DFT results

GGA-PBE predicts that Mg3Zn2O5 [R-3m] (-1.5% biaxial strain in the (0001) plane) has a lattice constant a of 2.986 Å, a lattice constant c of 37.38 Å, a density of 4.897 g/cm³, a mean distance to the nearest neighbour of 2.119 Å, a shortest distance from O to its first shell of neighbours of 2.102 Å and a longest distance from O to its first shell of neighbours of 2.153 Å. rVV10 gives ScNbZr<sub>2</sub>F<sub>6</sub> [Amm2] (6 GPa) (remark: doubtful) a shortest distance from Zr to its first shell of neighbours of 2.141 Å and a longest distance from Zr to its first shell of neighbours of 2.424 Å. LDA gives olivine-type Mg<sub>2</sub>SnS<sub>4</sub> (ε = +2.4% along [010], all other strain components zero) a hole mass (harmonic mean over directions) of 0.903 m_e. optB88-vdW gives delafossite silver cobalt oxide [R-3m] a volume of 10.8 Å³/atom. GGA-PBEsol predicts that monoclinic KO<sub>3</sub>Cl (+1.5% shear deformation between [100] and [010]) has a static dielectric constant of 5.1. As measured, unstrained KO3Cl (P21/m) has a static permittivity of 5.1 (295 K, dielectric measurement at 2 MHz). GGA-PBEsol predicts that t-hafnium oxide (ε<sub>biax</sub> = +1.6% in the (001) plane) has a volume of 11.1 Å³/atom. As measured, unstrained HfO2 (P21/c) has a volume of 11.53 Å³/atom (diffraction). GFN1-xTB (tight binding) predicts that graphite (C) [P63/mmc] (+3% biaxial strain in the (0001) plane) has a volume of 9.0 Å³/atom. In the lab, unstrained C (P63/mmc) shows a volume of 8.82 Å³/atom (diffraction). GGA-PBEsol gives lithium strontium orthosilicate [P3<sub>1</sub>21] a calculated smallest direct gap of 4.907 eV. GGA-PBE predicts that Pt3NiGeSi3 [Pm] (at 2.5 GPa) has a calculated band gap of 0.00 eV. SCAN gives SnPb3O4 [I4mm] (+2.4% biaxial strain in the (001) plane, other dimensions held) a hole mass (harmonic mean over directions) of 2.689 m_e. PET-OMAD-S (machine-learned potential) predicts that Ta<sub>2</sub>Zr<sub>3</sub>MoC<sub>6</sub> [P3m1] has an elastic constant C44 of 196.2 GPa. WC gives ScCu<sub>3</sub>In<sub>2</sub>O<sub>6</sub> [C2/m] (remark: doubtful) a hole mass (harmonic mean over directions) of 2.997 m_e. GGA-PBE gives a sheet of MoTe2 (+1.5% uniaxial strain in its plane, at right angles to a shortest lattice vector, other dimensions held) a work function of 4.54 eV. SevenNet-0 (machine-learned potential) predicts that In<sub>2</sub>GaP<sub>3</sub> [I-4m2] (ε<sub>biax</sub> = -2% in the (001) plane) has a lowest optical phonon at the zone centre (negative if imaginary) of 60.62 cm⁻¹. WC predicts that β-copper aluminum oxide (ε<sub>biax</sub> = +3% in the (010) plane) (remark: doubtful) has a hole mass (harmonic mean over directions) of 8.751 m_e. Experimentally, unstrained CuAlO2 (delafossite 3R, R-3m) has a hole mass of 0.9 m_e (single crystal, in the basal plane, 300 K, ARPES). GGA-PBE predicts that GeSiN<sub>2</sub>O [P2<sub>1</sub>] ((100) biaxial strain, ε<sub>∥</sub> = +2%, ε<sub>⊥</sub> = 0) has an energy relative to the unstrained cell of 8.304 meV/atom and a mean in-plane stress, positive in tension of 5.243 GPa.